Simulation summary

NaYAs2O7 [C2], -2% uniaxial strain along [100] by v2-sregTM -> calculated lowest direct bandgap 4.168 eV
Fr2WOCl5 [I4mm], at 2 GPa by DFT-PBEsol -> DOS near E_F (about ±0.2 eV) 0.408 states/eV per atom
rhombohedral PbMnF₆ [R3̄] by DD-RSH-CAM -> calculated bandgap energy 5.21 eV
tetragonal Hf₂PdCu₃ [P4mm] by DFT-PBEsol -> DOS near E_F (about ±0.2 eV) 0.443 states/eV per atom, polarization-averaged intraband plasma energy 3.351 eV, intraband plasma energy for polarisation parallel to the basal plane 3.878 eV, ω_p ∥ c 1.900 eV, directionally averaged resistivity–mean free path product 18.46 10⁻¹⁶ Ω m², in-plane ρ_0 × λ (⊥ c) 13.36 10⁻¹⁶ Ω m²
Zn5SSe3Te [Imm2] by mBJ -> calculated bandgap energy 2.40 eV
tetragonal ordered In₀.₈Al₀.₂N [I4̄m2] by TASK -> directional harmonic mean hole mass ⟨1/m_h*⟩⁻¹ 0.271 mₑ
monoclinic TiTaSi₂ [P2/m] by PBEsol+DMFT -> largest persistent d-electron local moment in the paramagnet 0.161 Bohr magnetons, largest instantaneous d-shell magnetic moment 1.616 Bohr magnetons, mass enhancement m*/m 1.084
fluorite-type PtAl₂ [Fm3̄m], -2.4% uniaxial strain along [111] by SevenNet-l3i5 (machine-learned potential) -> V/N 17.5 Å³/atom; vs measured: unstrained PtAl2 (Fm-3m): volume 17.20 Å³/atom (diffraction)
orthorhombic Ti₃Pt₃SnSi₂ [Imm2] by DFT-PBEsol -> V/N 17.5 Å³/atom
orthorhombic Nb₂PtAl₃ [Cmmm] by DFT (r2SCAN) -> E_f -0.63 eV per atom
α-WP₂, +3% biaxial strain in the (100) plane by DFT (r2SCAN) -> DOS near E_F (about ±0.2 eV) 0.276 states/eV per atom, E_strain 30.95 meV/atom, mean in-plane stress σ_∥ (positive = tensile) 10.70 GPa
rhombohedral NiAlO₃ [R3̄] by WC -> DOS near E_F (about ±0.2 eV) 0.491 states/eV per atom, spin polarization ratio near the Fermi energy 100 %, max. atomic spin moment m_s 0.804 Bohr magnetons
tetragonal CsRbTe [P4/nmm] by WC (remark: doubtful) -> directional harmonic mean hole mass ⟨1/m_h*⟩⁻¹ 2.419 mₑ
rhombohedral ordered Mg₀.₇₅Zn₀.₂₅Ge₂ [R3̄m] by DFT-PBEsol -> E_f 0.01 eV per atom
CaPtCu2 [R3m] by SOGGA -> DOS near E_F (about ±0.2 eV) 0.371 states/eV per atom, ⟨v_F⟩ 6.380 10⁵ m/s
In2Al4Se3S3 [Cm] by r2SCAN+rVV10 -> E_mix (ref. InAl₂S₃ and InAl₂Se₃, both C2/m) -5.424 meV/atom
rock-salt ZrN, +3% biaxial strain in the (111) plane, other dimensions held by TM -> in-plane ρ_0 × λ (⊥ c) 7.003 10⁻¹⁶ Ω m², out-of-plane (c-axis) ρλ product 7.062 10⁻¹⁶ Ω m², E_strain 36.33 meV/atom, mean in-plane stress σ_∥ (positive = tensile) 15.53 GPa
trigonal Pb₂CdS₂Se [P3̄m1] by DFT (r2SCAN) -> E_f -0.66 eV per atom
rhombohedral Bi₃ScSe₃Te₃ [R3m] by rVV10 (remark: without LO-TO splitting) -> ω_max(Γ) 222 1/cm
anatase (TiO₂), +1.5% uniaxial strain along [100], other dimensions held by DD-PBE0 -> calculated bandgap energy 3.54 eV; vs measured: unstrained TiO2 (anatase, I41/amd): band gap 3.2 eV (bulk value)
monoclinic Al₆AsP₂Sb₃ [C2/m] by PBEsol+D3(BJ) -> DOS near E_F (about ±0.4 eV) 0.364 states/eV per atom
In3AlS6 [Cm] by r2SCAN+D3(BJ) (remark: without LO-TO splitting) -> ω_max(Γ) 545 1/cm
Sr2Mg2SeS3 [Pmm2] by PET-OMat-S (machine-learned potential) -> G_VRH 25.12 GPa, E_VRH 64.49 GPa, ω_max(Γ) of the simulation cell 362.6 1/cm, isotropic Poisson ratio (VRH) 0.284, isotropic aggregate V_P 4.954 km s⁻¹, transverse wave speed c_T in a polycrystalline solid 2.723 km s⁻¹
trigonal Mg₆Te₅S [P31m] by PET-OMat-S (machine-learned potential) -> E_f -0.96 eV per atom
tetragonal Co₂NiRu₅ [I4/mmm] by DFT (r2SCAN) -> V/N 12.5 Å³/atom
V2CGe [P63/mmc] by DFT (r2SCAN) -> E_f -0.57 eV per atom
antiperovskite Sc3AlC [Pm-3m] by DFT (r2SCAN) -> DOS near E_F (about ±0.2 eV) 0.132 states/eV per atom
tetragonal Al₂SbBi [I4̄2d] by mBEEF -> V/N 30.7 Å³/atom
monoclinic Cu₄Pt [C2/m] by hybrid DFT (HSE06) (remark: doubtful: it includes the strain energy of another functional's geometry) -> E_f -0.13 eV per atom
monoclinic Sb₂SSe₂ [C2/m] by CAM-B3LYP -> calculated bandgap energy 3.31 eV; vs measured: Sb2SSe2 (alloy, Pnma): band gap 1.25 eV (nanostructure, optical absorption)
triclinic NaICl [P1] by AM05 (remark: doubtful) -> effective mass of electrons 0.77 mₑ
orthorhombic MgHg₄STe₄ [Imm2], -2% uniaxial strain along [001] by MACE-MPA-0 (machine-learned potential) -> lowest ω_opt(Γ) (< 0 if imaginary) 18.12 1/cm